- ordered BeHg₀.₅Zn₀.₅S₂ in Cm, No. 8, neutral interstitial lithium (Liᵢ), 32 atoms/cell: DFT (PBEsol) calculated maximum bandgap in the neighbourhood of the Fermi energy 1.169 eV, calculated energy of the lowest unoccupied state relative to the highest occupied state 0.000 eV
- ordered Ga₀.₇₅Al₀.₂₅Se in P3m1, No. 156, arsenic incorporated on the selenium sublattice (As_Se) (site 5 of 8), sublattice concentration 1/24: HSE06+D3(BJ) calculated maximum bandgap in the neighbourhood of the Fermi energy 0.732 eV, calculated energy of the lowest unoccupied state relative to the highest occupied state 0.000 eV, largest local magnetic moment (spin contribution) 0.227 μ_B
- Al2 As3 In4 P3 in Pmm2, No. 25, neutral indium vacancy (V_In) (site 4 of 4), 24 atoms/cell: hybrid DFT (HSE06) calculated maximum bandgap in the neighbourhood of the Fermi energy 0.518 eV, calculated energy of the lowest unoccupied state relative to the highest occupied state 0.000 eV
- ordered CuIn₀.₅Al₀.₅S₀.₅Se₁.₅ in P1, No. 1, bromine incorporated on the sulfur sublattice (Br_S), sublattice concentration 1/4: hybrid DFT (HSE06) calculated maximum bandgap in the neighbourhood of the Fermi energy 1.195 eV, calculated energy of the lowest unoccupied state relative to the highest occupied state 0.000 eV
- Ag1 F6 Na2 Tl1 in R3, No. 146, neutral native thallium interstitial (Tlᵢ), 30 atoms/cell: PBEsol+D3 calculated maximum bandgap in the neighbourhood of the Fermi energy 1.000 eV, calculated energy of the lowest unoccupied state relative to the highest occupied state 0.000 eV
- Bi2 Se2 Te1, sulfur incorporated on the selenium sublattice (S_Se) (3-fold site) in a sheet, S doping level: 7.14%: DFT (PBEsol) calculated maximum bandgap in the neighbourhood of the Fermi energy 0.901 eV, calculated energy of the lowest unoccupied state relative to the highest occupied state 0.901 eV
- Br2 Li4 O1 in I4/mmm, No. 139, zinc incorporated on the lithium sublattice (Zn_Li) (10-fold site), sublattice concentration 1/36: rMS-RPBEl calculated maximum bandgap in the neighbourhood of the Fermi energy 3.369 eV, calculated energy of the lowest unoccupied state relative to the highest occupied state 0.425 eV
- Al1 Ga1 S3 in Pnma, No. 62: r2SCANh calculated maximum bandgap in the neighbourhood of the Fermi energy 3.855 eV, calculated energy of the lowest unoccupied state relative to the highest occupied state 3.855 eV
- ordered CaSn₀.₅Ge₀.₅Te₂ in P2/m, No. 10: HSE12 calculated maximum bandgap in the neighbourhood of the Fermi energy 1.798 eV, calculated energy of the lowest unoccupied state relative to the highest occupied state 1.798 eV
- Cd3ZnS4 in P3m1: HSE03 calculated maximum bandgap in the neighbourhood of the Fermi energy 2.075 eV, calculated energy of the lowest unoccupied state relative to the highest occupied state 2.075 eV
- ordered Sc₀.₆₂₅In₀.₂₅Al₀.₁₂₅N in P2/m, No. 10: DFT (r2SCAN) calculated maximum bandgap in the neighbourhood of the Fermi energy 1.614 eV, calculated energy of the lowest unoccupied state relative to the highest occupied state 1.614 eV
- Sb2 Se5 Sn2 in P3̄m1, No. 164: hybrid DFT (HSE06) (remark: doubtful: the k-points may have missed a band edge, or a crossing of bands) calculated maximum bandgap in the neighbourhood of the Fermi energy 0.407 eV, calculated energy of the lowest unoccupied state relative to the highest occupied state 0.407 eV
- Cd2 In2 O5 in R3m, No. 160, neutral oxygen vacancy (V_O) (site 4 of 5), 36 atoms/cell: DD-r2SCANH calculated maximum bandgap in the neighbourhood of the Fermi energy 1.009 eV, calculated energy of the lowest unoccupied state relative to the highest occupied state 1.009 eV
- Ga5 In1 P6 in Pmm2, No. 25, aluminum incorporated on the gallium sublattice (Al_Ga) (site 1 of 3), Al doping level: 10%: DD-PBE0+SOC calculated maximum bandgap in the neighbourhood of the Fermi energy 2.001 eV, calculated energy of the lowest unoccupied state relative to the highest occupied state 2.001 eV
- wurtzite BeO in P63mc, Cd substituting for Be, 1 in 18: r2SCANh calculated maximum bandgap in the neighbourhood of the Fermi energy 6.989 eV, calculated energy of the lowest unoccupied state relative to the highest occupied state 6.989 eV; vs lab value: undoped BeO (P63mc): band gap 10.4 eV
- Ga3AlP2As2 in Amm2, Sb substituting for As, 1 in 8: rev-vdW-DF2 calculated maximum bandgap in the neighbourhood of the Fermi energy 0.884 eV, calculated energy of the lowest unoccupied state relative to the highest occupied state 0.884 eV
- ordered InTe₀.₅S₀.₅ in Pmn2₁, No. 31, neutral indium on the tellurium site (In_Te), 32 atoms/cell: hybrid DFT (HSE06) calculated maximum bandgap in the neighbourhood of the Fermi energy 0.342 eV, calculated energy of the lowest unoccupied state relative to the highest occupied state 0.000 eV
- corundum-type In₂O₃ in R3̄c, No. 167, phosphorus incorporated on the oxygen sublattice (P_O), sublattice concentration 1/18: DD-r2SCANH calculated maximum bandgap in the neighbourhood of the Fermi energy 1.530 eV, calculated energy of the lowest unoccupied state relative to the highest occupied state 1.530 eV, total spin magnetic moment of the cell 1 μ_B, largest local magnetic moment (spin contribution) 0.550 μ_B; vs lab value: undoped In2O3 (corundum type, R-3c): band gap 3.0 eV (approximate)
- hexagonal La2O3 in P-3m1, V substituting for La, 1 in 18: DSH (remark: doubtful) calculated maximum bandgap in the neighbourhood of the Fermi energy 5.221 eV; vs lab value: undoped La2O3 (P-3m1): band gap 6.0 eV (indirect, approximate)
- Ge2SnF8, neutral F vacancy (site 1 of 3) in a sheet, 33-atom cell: HISS (remark: doubtful) calculated maximum bandgap in the neighbourhood of the Fermi energy 2.356 eV
- Hf1 O8 Si1 Sn2 in Immm, No. 71, neutral oxygen vacancy (V_O) (next to 1 Si), 24 atoms/cell: hybrid DFT (HSE06) calculated maximum bandgap in the neighbourhood of the Fermi energy 3.408 eV, calculated energy of the lowest unoccupied state relative to the highest occupied state 3.408 eV
- rock salt CdS in Fm3̄m, No. 225, tellurium incorporated on the cadmium sublattice (Te_Cd), sublattice concentration 1/16: hybrid DFT (HSE06) calculated maximum bandgap in the neighbourhood of the Fermi energy 1.057 eV, calculated energy of the lowest unoccupied state relative to the highest occupied state 0.000 eV; vs lab value: undoped CdS (P63mc): band gap 2.4 eV (bulk)
- Co1 O4 V1 in Cmcm, No. 63, selenium incorporated on the oxygen sublattice (Se_O) (2-fold site), sublattice concentration 1/24: DFT (r2SCAN) calculated maximum bandgap in the neighbourhood of the Fermi energy 0.623 eV, calculated energy of the lowest unoccupied state relative to the highest occupied state 0.623 eV
- anticotunnite Li₂O: M08-SO calculated maximum bandgap in the neighbourhood of the Fermi energy 10.18 eV, calculated energy of the lowest unoccupied state relative to the highest occupied state 10.18 eV; vs lab value: Li2O (Fm-3m): optical gap 6.6 eV (optical absorption)
- Ga1 In2 N3 in C222₁, No. 20, neutral gallium vacancy (V_Ga), 24 atoms/cell: hybrid DFT (HSE06) calculated maximum bandgap in the neighbourhood of the Fermi energy 0.726 eV, calculated energy of the lowest unoccupied state relative to the highest occupied state 0.726 eV, total spin magnetic moment of the cell 3 μ_B, largest local magnetic moment (spin contribution) 0.707 μ_B
- As7 Ga2 In5 in R3m, No. 160: r2SCAN0 calculated maximum bandgap in the neighbourhood of the Fermi energy 1.156 eV, calculated energy of the lowest unoccupied state relative to the highest occupied state 1.156 eV
- K2TiWN4 in I-4: r2SCAN+D3(BJ)-ATM calculated maximum bandgap in the neighbourhood of the Fermi energy 2.313 eV, calculated energy of the lowest unoccupied state relative to the highest occupied state 2.313 eV
- α-quartz SiO₂ in P3₂21, No. 154, vanadium incorporated on the silicon sublattice, sublattice concentration 1/9: EV93 (remark: doubtful) calculated maximum bandgap in the neighbourhood of the Fermi energy 3.087 eV; vs lab value: undoped SiO2 (quartz, P3121): band gap 9.0 eV (approximate)
- S3 Sb2 in P2₁/c, No. 14, silicon incorporated on the antimony sublattice (Si_Sb) (site 1 of 2), sublattice concentration 1/16: DFT (LDA) (remark: doubtful) calculated maximum bandgap in the neighbourhood of the Fermi energy 0.475 eV; vs lab value: undoped S3 Sb2 (Pnma): band gap 1.62 eV
- Sr4FeSbO8 in Cmmm: HSE12 (remark: not the ground state) calculated maximum bandgap in the neighbourhood of the Fermi energy 4.025 eV, calculated energy of the lowest unoccupied state relative to the highest occupied state 4.025 eV, largest local magnetic moment (spin contribution) 4.210 μ_B
- chalcopyrite ZnSnP$_{2}$ in I$\bar{4}$2d, Er-on-Sn substitution, 1 in every 8 substituted: hybrid DFT (HSE06) (remark: doubtful) calculated maximum bandgap in the neighbourhood of the Fermi energy 1.693 eV, total spin magnetic moment of the cell 2.75 μ_B, largest local magnetic moment (spin contribution) 2.961 μ_B; vs lab value: undoped ZnSnP2 (chalcopyrite, I-42d): band gap 1.66 eV (at Γ)
- Hf1 Pt2 S8 Sn1 in Cm, No. 8, indium incorporated on the tin sublattice (In_Sn), sublattice concentration 1/4: HSE06+D3(BJ) calculated maximum bandgap in the neighbourhood of the Fermi energy 1.407 eV, calculated energy of the lowest unoccupied state relative to the highest occupied state 0.000 eV